Simulation summary

r2SCAN+D4 predicts that H2SiO (I41) has a calculated band gap of 5.75 eV. HSE06+D3 gives Bi2O2IBr (P4/nmm) a calculated least direct gap of 2.79 eV and a density of 8.43 g/cm³. r2SCAN meta-GGA gives orthorhombic molybdenum osmium silicide MoOsSi (Pnma) a shear modulus of 120 GPa and a Young's modulus of 313 GPa. HSEsol predicts that orthorhombic ordered Rb0.5Li0.5AlSe2 (Pma2) has a volume of 28.3 Å³/atom. r2SCAN+rVV10 predicts that orthorhombic Ba-Pd-Zn compound BaPd3Zn5 (Cmcm) has a volume of 18.6 Å³/atom. r2SCAN meta-GGA gives orthorhombic zirconium iron silicide ZrFe2Si2 (Pbcm) a volume of 13.5 Å³/atom. r2SCAN meta-GGA predicts that SnSbAs2 (R-3m) has a shear modulus of 32 GPa and a Young's modulus of 85 GPa. r2SCAN meta-GGA gives orthorhombic titanium molybdenum boride TiMoB2(113) (Amm2) a surface energy of 3.53 J/m2. DFT (PBE) predicts that hexagonal Li-Pt compound Li2Pt (P6/mmm) has a density of 8.49 g/cm³, an energy above competing phases of -59 meV/atom, a cohesive energy of 3.46 eV/atom and a states at Fermi level of 0.24 per eV per atom. In experiments on Li2O (Fm-3m), the volume is 8.26 Å³/atom (diffraction). DFT (PBE) predicts that hexagonal lithium oxide (P6_3mc) has a volume of 8.6 Å³/atom. r2SCAN+rVV10 gives monoclinic Rh-Pt-Hg-Pb compound Rh4Pt2Hg7Pb5 (Cm) a calculated band gap of 0.00 eV. HSE06 hybrid DFT predicts that orthorhombic cesium silver hafnium sulfide Cs2Ag2HfS4 (C222) has a calculated band gap of 3.16 eV. r2SCAN meta-GGA gives GdRhPd5Bi (P4/mmm) a density of 12.16 g/cm³, an energy above competing phases of 59 meV/atom, a cohesive energy of 4.50 eV/atom and a states at Fermi level of 0.61 per eV per atom. Experimentally, Sr2Fe2O5 (Ima2) has a Néel temperature of 700 K. r2SCAN+rVV10 fit to orders, Monte Carlo predicts that Sr2Fe2O5 (C2/c) (transition: Néel) has a Néel temperature by the fit to orders of 915 K. r2SCAN meta-GGA gives LuAgSb2 (P4/nmm) a bulk modulus of 71 GPa. Experimentally, YCo4Ga (alloy, P6/mmm) has an ordered moment of 1 μB (for Co, 293 K, neutron powder diffraction) and a saturation moment per atom of 0.7167 μB (4 K, magnetisation to 9 T). DFT (PBE) gives YCo4Ga (Cmmm) a largest atomic moment of 1.43 μB, a magnetisation of 0.00 T, a size of the spin polarisation at Fermi level of 0.0 % and a lead of parallel spins over the best other order of -6 meV per magnetic atom. r2SCAN+rVV10 gives hexagonal tantalum tribromide (P-62m) a largest atomic moment of 0.51 μB, a magnetisation of 0.00 T and a lead of parallel spins over the best other order of -12 meV per magnetic atom. r2SCAN+U gives orthorhombic potassium vanadium fluoride KV2F5 (Imm2) an energy of formation of -2.80 eV/atom. HSEsol predicts that tetragonal cesium silver selenide CsAgSe (P4/nmm) has a calculated least direct gap of 1.62 eV, a density of 6.01 g/cm³ and an energy above competing phases of 18 meV/atom. r2SCAN+U gives orthorhombic potassium cerium fluoride K3CeF7 (Pmn2_1) a volume of 17.6 Å³/atom. r2SCAN meta-GGA predicts that rhombohedral barium aluminate (R3) has a net moment of 0.00 μB/atom. r2SCAN meta-GGA predicts that orthorhombic Mn-Pd-Ga compound MnPdGa4 (F222) has an energy of formation of -0.25 eV/atom. HSE06 hybrid DFT predicts that trigonal Ba2SeCl2 (P-3m1) has a calculated least direct gap of 4.34 eV. r2SCAN meta-GGA gives Ti2VGeB4 (P3m1) a density of 5.40 g/cm³, an energy above competing phases of 58 meV/atom, a cohesive energy of 6.22 eV/atom and a states at Fermi level of 0.37 per eV per atom. In experiments on KInTe2 (I4/mcm), the volume is 33.53 Å³/atom (diffraction). r2SCANh gives tetragonal potassium indium telluride KInTe2 (I4/mcm) a volume of 35.1 Å³/atom. r2SCAN+rVV10 predicts that tetragonal La-Rh-Ga compound LaRh2Ga2 (P4/nmm) has a calculated band gap of 0.00 eV. DFT (PBE) gives monoclinic lanthanum hafnium oxide La2HfO5 (C2/c) a net moment of 0.00 μB/atom. HSE06 hybrid DFT gives CaB2C6 (Fmm2) a calculated band gap of 1.02 eV. r2SCAN meta-GGA gives TiTaCN (R-3m) a density of 10.16 g/cm³, an energy above competing phases of 106 meV/atom, a cohesive energy of 7.47 eV/atom and a states at Fermi level of 0.33 per eV per atom. DFT (PBE) predicts that β-lithium antimonide has a net moment of 0.00 μB/atom. r2SCAN meta-GGA predicts that Nb7Cu6 (R-3m) has an energy of formation of 0.02 eV/atom. r2SCAN+rVV10 gives monoclinic As2PoTe2 (C2/m) a mass that the first step takes up as O2 of 7.8 %.